DFT results

AsSbSeTe2, sheet, +6% biaxial strain in its plane
functional: HSE06
calculated band gap: 0.5 eV

Cu2WS4 (space group P-42m), -1.5% biaxial strain in the (001) plane
functional: PBE0
calculated smallest direct gap: 3.304 eV

barium zirconium titanium oxide Ba3ZrTi2O9 (space group P4/mmm, tetragonal), shear strain of +1.5% between the [100] and [001] directions
functional: rigid-ion Morse (force field)
strain energy: 1.044 meV per atom
shearing stress: 1.648 GPa

Ta2AgCu3 intermetallic (space group P3m1, trigonal)
functional: optB86b-vdW
near-Fermi-level density of states (DOS, window half-width ≈ 0.2 eV): 0.641 states/eV per atom

GeSi3 (space group R3m, rhombohedral), (0001) in-plane biaxial strain of +0.75%
functional: SevenNet-l3i5 (machine-learned potential)
remark: without LO-TO splitting
highest optical phonon frequency at Γ: 433 1/cm
expt.: Si0.75Ge0.25 (diamond-type random alloy, Fd-3m): highest zone-centre phonon = 502 cm⁻¹ (film, 300 K, Raman scattering)

indium gallium sulfide InGa3S4 (space group P3m1, trigonal)
functional: PBEsol+D3(BJ)
remark: doubtful: it includes the strain energy of another functional's geometry
ΔE_f: -0.7 eV/atom

tantalum niobium vanadium carbide TaNbVC2 (space group R3m, rhombohedral), +1.5% axial strain in the [0001] direction
functional: PBE
average volume per atom: 12 Å³/atom

PbS3Se3Zn5 (space group Cm, monoclinic)
functional: LDA
reciprocal of the direction-averaged inverse hole effective mass: 0.600 m0

Sn2S3Se, sheet
functional: PBEsol
unit cell dimension a: 3.685 Å
unit cell dimension b: 6.376 Å
average nearest-neighbor distance: 2.592 Å
out-of-plane distance between the outermost atoms: 3.095 Å

hexagonal PtSn
functional: PBEsol
near-Fermi-level density of states (DOS, window half-width ≈ 0.2 eV): 0.366 states/eV per atom
average v_F: 9.672 10⁵ m/s
orientationally averaged unscreened plasma frequency: 7.285 eV
basal-plane Drude plasma energy ħω_p: 7.941 eV
Drude plasma frequency for light polarized along c: 5.751 eV
directionally averaged resistivity–mean free path product: 10.14 10⁻¹⁶ Ω m²

AgBiF4 (space group R-3m)
functional: LDA
softest optical mode frequency at q = 0 (negative if unstable): 45.51 1/cm
ε_∞ (isotropic average): 3.551
n_∞ (orientational average): 1.885
extraordinary minus ordinary refractive index: 0.070

lead sulphide (space group P63/mmc, hexagonal)
functional: r2SCAN
compression modulus: 59 GPa
expt.: PbS (alpha, rock salt (B1), Fm-3m): bulk modulus = 51 GPa (angle-dispersive powder XRD in DAC)